Simulation summary

Experiment gives FeTe2 (Pnnm) a formation enthalpy of -17.2 kcal/mol (298 K).
Q: What does DFT (LDA) give for iron ditelluride (FeTe2) (#164) (remark: not the ground state)?
A: The formation energy is -0.02 eV per atom.

Q: What does DFT-r2SCAN give for CoCuSn2 (#164) (-1.5% biaxial strain in the (11-20) plane)?
A: The density of states within about 0.2 eV of the Fermi level is 0.589 states/eV per atom, the mean Fermi velocity is 5.894 10⁵ m/s, the energy relative to the unstrained cell is 4.116 meV/atom and the mean in-plane stress, positive in tension is -2.462 GPa.

Q: What does DFT-PBEsol give for LiAg2Al (Fm-3m) (remark: without LO-TO splitting)?
A: The highest zone-center phonon is 369 cm⁻¹.

In experiments on GaP (zincblende, F-43m), the smallest direct gap is 2.78 eV (300 K).
Q: What does DFT (LDA) give for gallium phosphide (GaP) (#194)?
A: The computed smallest direct gap is 0.870 eV.

Task: estimate the SevenNet-0 (machine-learned potential) result for Mg2Sb2O7 (C2/m).
Answer: volume 14.3 Å³ per atom

Task: estimate the DFT-PBEsol result for MnFePt6 (Fm-3m) (on the lattice of MnFeNi6).
Answer: magnetic moment 0.92 μB per atom

Task: estimate the DFT-PBEsol result for CdZnTe2 (#115).
Answer: volume 30.7 Å³ per atom

Task: estimate the DFT-PBEsol result for HfNb2CN2 (C2).
Answer: density of states within about 0.4 eV of the Fermi level 0.322 states/eV per atom and energy relative to the Immm order -21.34 meV/atom

Task: estimate the SevenNet-l3i5 (machine-learned potential) result for Li8IrO6 (#148) (at 2.5 GPa).
Answer: volume 8.5 Å³ per atom

Q: What does MACE-MPA-0 (machine-learned potential) give for LuNi2B2Ge (#139) (remark: doubtful: it relaxed to a cell whose proportions differ from the given one's by over 8%)?
A: The lowest optical phonon at the zone centre (negative if imaginary) is -86.79 cm⁻¹.

Task: estimate the DFT-PBEsol result for B2NSb (#160).
Answer: density of states within about 0.2 eV of the Fermi level 0.198 states/eV per atom and mean Fermi velocity 4.308 10⁵ m/s

Q: What does DFT-PBE give for Co4Ti4Si7 (#139)?
A: The formation energy is -0.76 eV per atom.

Task: estimate the DFT-PBEsol result for Ta3HfC2 (P63/mmc) (on the lattice of Ta3AlC2).
Answer: computed band gap 0.00 eV

Q: What does DFT (LDA) give for a sheet of FeBi2Se4?
A: The computed band gap is 0.00 eV.

Experimentally, RbI (Fm-3m) has a highest zone-centre phonon of 76 cm⁻¹ (film, far-infrared transmission).
Task: estimate the DFT-r2SCAN result for CsCl-type rubidium iodide (-1% biaxial strain in the (001) plane) (remark: without LO-TO splitting).
Answer: highest zone-center phonon 67 cm⁻¹

Task: estimate the AM05 result for CoZnTe2 (P-3m1) (+1.5% uniaxial strain along [11-20]).
Answer: density of states within about 0.2 eV of the Fermi level 0.686 states/eV per atom, mean Fermi velocity 4.473 10⁵ m/s, energy relative to the unstrained cell 0.931 meV/atom and uniaxial stress, positive in tension 1.112 GPa

When PbO (P4/nmm) is measured, the volume is 19.64 Å³/atom (diffraction).
Q: What does SevenNet-0+D3(BJ) (machine-learned potential) give for lead(II) oxide (PbO) (#31)?
A: The volume is 18.3 Å³ per atom.

Task: estimate the PET-MAD-S 1.6 (machine-learned potential) result for SnSi5C2Ge4 (#8) (+2.4% uniaxial strain along [100], other dimensions held).
Answer: energy relative to the unstrained cell 5.335 meV/atom and uniaxial stress, positive in tension 3.895 GPa

Q: What does WC give for Pt2GeSi (Pmc21) (+1.6% uniaxial strain along [100], other dimensions held)?
A: The density of states within about 0.2 eV of the Fermi level is 0.239 states/eV per atom.

Task: estimate the DFT-PBE result for CdMn3Te4 (P-3m1) (+3% uniaxial strain along [11-20], other dimensions held) (remark: not the ground state).
Answer: mean distance to the nearest neighbour 2.896 Å, shortest distance from Mn to its first shell of neighbours 2.856 Å and longest distance from Mn to its first shell of neighbours 2.967 Å

Task: estimate the MACE-MPA-0 (machine-learned potential) result for TiVCSi (#160) (remark: without LO-TO splitting).
Answer: highest zone-center phonon 521 cm⁻¹

Task: estimate the DFT-PBE result for CdHgBr4 (P-4m2).
Answer: computed smallest direct gap 1.700 eV

Q: What does PBEsol+SOC give for TiMo (#65) (at 16 GPa)?
A: The density of states at the Fermi level is 1.052 states/eV per atom and the mean Fermi velocity is 4.867 10⁵ m/s.

Q: What does DFT-PBE give for a 2D sheet of SnSeTe?
A: The density of states within about 0.2 eV of the Fermi level is 0.696 states/eV per atom.

Task: estimate the MACE-MPA-0+D3(BJ) (machine-learned potential) result for Na3OCl (#221) (-1% biaxial strain in the (001) plane).
Answer: energy relative to the unstrained cell 0.884 meV/atom and mean in-plane stress, positive in tension -0.802 GPa

Q: What does GLLB-SC give for InGaAl2N4 (#156)?
A: The computed smallest direct gap is 1.923 eV.

Task: estimate the MACE-MPA-0 (machine-learned potential) result for MoCu (#166).
Answer: formation energy 0.35 eV per atom

Q: What does PET-OMat-S (machine-learned potential) give for Ta3VO10 (Pm) (+1% uniaxial strain along [100])?
A: The volume is 13.8 Å³ per atom.

Q: What does rSCAN give for Pb3F5Br (#36) (at 4.5 GPa)?
A: The computed smallest direct gap is 4.124 eV.

Task: estimate the DFT-PBEsol result for HfZrMo4 (#216).
Answer: density of states within about 0.2 eV of the Fermi level 0.541 states/eV per atom

As measured, unstrained InS (β, orthorhombic) has a smallest direct gap of 2.58 eV.
Q: What does DFT-PBE give for InS (I4/mcm) (+1.5% uniaxial strain along [001], other dimensions held)?
A: The computed smallest direct gap is 0.360 eV.

Q: What does GFN1-xTB (tight binding) give for SiGe7 (#156)?
A: The volume is 24.0 Å³ per atom.